Computed values

At the r²SCAN+rVV10 level, O7P3 (space group Pnma, #62) shows a Young's modulus of 95 GPa.
In experiments on Cl6Cs2InNa (Fm-3m), the optical gap is 4.9 eV (powder, UV-vis absorption). At the HSEsol level, elpasolite Cl6Cs2InNa shows a computed minimum direct band gap of 4.58 eV, a ρ_calc of 3.55 g cm⁻³ and a formation energy with respect to competing phases of -13 meV atom⁻¹.